How well do first-principles methods describe 2H-YCuO2?

Lattice constant a. Calculations give 3.532 Å with r²SCAN, 3.552 Å with PBE, 3.522 Å with HSE06 and 3.512 Å with PBEsol. Experiment gives 3.522 Å (powder).

Lattice constant c. Calculations give 11.45 Å with PBE, 11.29 Å with PBEsol, 11.33 Å with r²SCAN and 11.41 Å with HSE06. Experiment gives 11.42 Å (powder).